Compound  Space group  System  Theory  Remark  Average volume per atom [A^3/atom]  experiment
Cd2SiS4  #121  -  PET-OMat-S (machine-learned potential)  -  25.5  -
La6InAgZn4  I4/mmm  -  r²SCAN+SOC  -  27.5  -
Ra2SrCaBr8  #12  -  PET-MAD-S 1.6 (machine-learned potential)  -  36.5  -
scandium monoselenide  #187  -  MS-B86bl  -  21.0  ScSe (Fm-3m): volume = 20.09 Å³/atom (diffraction)
cubic BAs  F-43m  -  r²SCAN+rVV10  -  13.6  volume = 13.63 Å³/atom (diffraction)
ScAgSe2  #160  under uniaxial strain of +1.5% in the [0001] direction  PET-OMat-S+D3(BJ) (machine-learned potential)  -  23.2  -
SnCdSeTe  #99  -  PET-OMAD-S (machine-learned potential)  -  27.0  -
TiP2O6F2  #164  (0001) biaxial strain, ε = -0.75%  optB88-vdW  doubtful: it relaxed to a cell whose proportions differ from the given one's by over 8%  12.2  -
KRbH2F4  #97  under an applied pressure of 8 GPa  OFR2  -  11.9  -
titanium(IV) telluride  #186  (0001) biaxial strain, ε = +3%  rVV10  -  29.4  unstrained TiTe2 (P-3m1): volume = 26.76 Å³/atom (diffraction)
RbYSeTe  #160  -  DFT-PBEsol  -  32.6  -
hcp elemental ruthenium  #194  under uniaxial strain of +3% in the [0001] direction  MACE-MPA-0 (machine-learned potential)  -  14.1  unstrained Ru (P63/mmc): volume = 13.57 Å³/atom (diffraction)
chalcopyrite MgSiAs2  I-42d  -3% biaxial strain in the (001) plane  DFT-r2SCAN  -  22.9  -
CaPt3B  P4mm  -  DFT-PBEsol  -  15.4  -
ZrAu2Al  #225  -  DFT (LDA)  -  17.4  -
ordered Zn0.25Cd0.75Se  #215  -  PET-OMAD-S+D3(BJ) (machine-learned potential)  -  25.8  -
LaY3O6  Cm  -  HISS  -  14.1  -
Nb4Mo3Pt  #47  (001) biaxial strain, ε = +1.5%  DFT-PBEsol  -  16.6  -
Nb5Mo3C4  #8  -  r²SCAN+D3(BJ)-ATM  -  13.4  -
LuInSe2  #38  -  DFT-r2SCAN  -  23.6  -
Ta4ZnC2S  #187  -  DFT-r2SCAN  -  13.9  -
Cu2ZnCdV2O8  C2/m  -  PET-MAD-S 1.6 (machine-learned potential)  -  11.7  -
D022 niobium trialuminide  -  -  BEEF-vdW  -  16.0  -
Zr2O  #164  -  DFT-r2SCAN  -  16.1  -